Calculated properties

stannite Cu2CdSiTe4 (No. 121), +2.4% biaxial strain in the (110) plane
functional: revPBE0
theoretical smallest valence-to-conduction band gap at the same k-point: 1.737 eV

ordered Ge0.75Si0.25C (No. 187)
functional: HSE06
remark: doubtful: it includes the strain energy of another functional's geometry
formation energy from the elements: 0.7 eV atom⁻¹

CoBr3 (C2/m)
functional: HSE06
theoretical smallest valence-to-conduction band gap at the same k-point: 2.404 eV

PbSnCdSe3 (I4mm)
functional: HSE06
formation energy from the elements: -0.5 eV atom⁻¹

Sn2HfF8 (No. 12), -0.75% biaxial strain in the (001) plane
functional: evGW0@r2SCAN
theoretical smallest valence-to-conduction band gap at the same k-point: 6.808 eV

HfSn3Se8 (P-3m1)
functional: r²SCAN
theoretical band gap: 0.5 eV

Mn3Fe2Co2 (No. 69), at 1.5 GPa
functional: r²SCAN
magnetic moment per atom: 2.9 μB/atom

selenium (No. 166), at 8 GPa
functional: r2SCAN+D3(BJ)
atomic volume: 22 Å³/atom
experiment: Se (P21/c) at ambient pressure: volume 30.28 Å³/atom (diffraction)

Al4NP2Sb (No. 25), on the lattice of Ga4NP2Sb
functional: v2-sregTM
theoretical band gap: 0.0 eV

RbNa2TcO4 (No. 82)
functional: r²SCAN
atomic volume: 17 Å³/atom

MoTiSSe3 (Pm), on the lattice of HfTiSSe3
functional: HSE06
maximum local spin moment: 1.759 μ_B

InScAl2N4 (No. 119)
functional: SCAN
remark: doubtful: it includes the strain energy of another functional's geometry
formation energy from the elements: -1.1 eV atom⁻¹

Cd2Zn8Se3STe6 (No. 6)
functional: r²SCAN
formation energy from the elements: -0.6 eV atom⁻¹

K2AuCuSe2 (No. 12)
functional: SG4
transverse elastic wave velocity in the polycrystal: 1.238 km s⁻¹
θD from the mean sound velocity: 130.9 K

CaPt4In2Sn (No. 166)
functional: GGA-PBEsol
lowest q = 0 optical phonon frequency ν_opt (minus sign if imaginary): 13.76 1/cm

TiNi6Al (No. 25)
functional: LDA
D(E) averaged from about 0.2 eV below to about 0.2 eV above EF: 0.799 states/eV per atom